ZrWSi2 in Pmc21, No. 26 by LDA → calculated E_gap 0.00 eV
Ge5Si7 in P3m1, No. 156 by PBE → calculated E_gap 0.22 eV
NiAs-type MoN, uniaxially strained by +2% along [1-100] by r2SCAN → calculated E_gap 0.00 eV [experiment: unstrained MoN (P63mc): band gap = 0 eV (a metal, no gap)]
Sn3HfO8 in Cm, No. 8 by PBEsol → calculated E_gap 1.97 eV
MoS2, 2D sheet, uniaxial ε = +1% along the shortest lattice translation by PBE → calculated E_gap 1.59 eV
ScCl3 in R-3, +3% biaxial strain in the (0001) plane by PBE+D3(BJ) → calculated E_gap 3.65 eV
SnSi2O6 in C2, No. 5 by r²SCAN0 → calculated E_gap 6.37 eV
SnCaSe2Te, 2D sheet by HSE06 → calculated E_gap 0.00 eV
AuSbTeSe in R3m, No. 160 by RPBE → calculated E_gap 0.00 eV
LuRbSe2 in R-3m, No. 166, uniaxially strained by +1.5% along [0001] by SCAN → calculated E_gap 2.39 eV
NaK2Cl3 in P-3m1, No. 164, -1.2% equibiaxial strain in (0001) by HSE06@PBE → calculated E_gap 6.31 eV
BiSbSe2Te, 2D sheet by PBE → calculated E_gap 0.89 eV
TiHfO4 in P21/m, No. 11 by PBEsol+U → calculated E_gap 3.33 eV [experiment: TiHfO4 (orthorhombic, Pbcn): optical gap = 3.42 eV (film, annealed, indirect allowed transition, XPS Hf:Ti 0.38:0.62, optical absorption)]
Ti2ZrBa3O9 in P4mm, No. 99, 15 GPa by WC → calculated E_gap 1.87 eV
Co12WNbTa2 in I4/mmm, No. 139, +1.6% (001) biaxial strain, out-of-plane dimension fixed by rev-vdW-DF2 → calculated E_gap 0.00 eV
Y3Si6N11 in P4bm, No. 100, 3 GPa by HSE06@PBE → calculated E_gap 4.43 eV
Si5C4Ge in Imm2, -2.25% biaxial strain in the (001) plane, other dimensions held by r2SCAN → calculated E_gap 0.00 eV
Sr2ZrHfO6 in Pmm2, on the lattice of Sr2ZrTiO6 by vdW-DF-cx → calculated E_gap 3.69 eV
Cd2SnGeO6 in R3, -1% biaxial strain in the (0001) plane by HSE06@PBE → calculated E_gap 2.17 eV
Ta3Ti2HfN6 in Pmm2, No. 25, uniaxially strained by +0.75% along [001] by PBE → calculated E_gap 0.00 eV
HfZrTi2O8 in C222, +1.2% uniaxial strain along [001] by PBEsol → calculated E_gap 2.22 eV
Sn2Si3C5 in Cm, No. 8, uniaxially strained by +2.4% along [010] by PW91 → calculated E_gap 1.36 eV
GaScLa2O6 in Fm-3m, No. 225 by PBEsol → calculated E_gap 3.03 eV
PbLa2S4 in I-42d, No. 122, +3% strain along [110], no Poisson relaxation by PBE → calculated E_gap 2.11 eV
AlGa4In3As8 in Pm, No. 6, +2% equibiaxial strain in (001) by PBE → calculated E_gap 0.00 eV
SiSn in P3m1, No. 156, -1.5% (0001) biaxial strain, out-of-plane dimension fixed by r2SCAN → calculated E_gap 0.50 eV
SiGe in Iba2, +1.2% biaxial strain in the (001) plane by PBE → calculated E_gap 0.00 eV [experiment: Si0.5Ge0.5 (alloy, amorphous): optical gap = 1.43 eV (film, hydrogenated a-Si,Ge:H, about 50 at.% Ge, magnetron sputtered, Tauc plot)]
Al7Ag in Pmmm, No. 47, at the lattice parameters of CuAl7 by LDA → calculated E_gap 0.00 eV
SnCsBr2I in Amm2, No. 38, uniaxially strained by +2% along [001] by rSCAN → calculated E_gap 0.28 eV [experiment: unstrained SnCsBr2I (alloy, Pm-3m): band gap = 1.65 eV (optical absorption onset)]
SnTiPb2O6 in Pmm2, No. 25, -0.5% equibiaxial strain in (001) by B3LYP → calculated E_gap 3.46 eV
SnGe2SiO8 in Pmmm, -0.75% biaxial strain in the (001) plane by PBEsol → calculated E_gap 1.48 eV
InB4N5 in R3m, No. 160, at the lattice parameters of GaB4N5 by LDA (remark: doubtful: the gap is so narrow that the bands may be crossed or inverted) → calculated E_gap 0.13 eV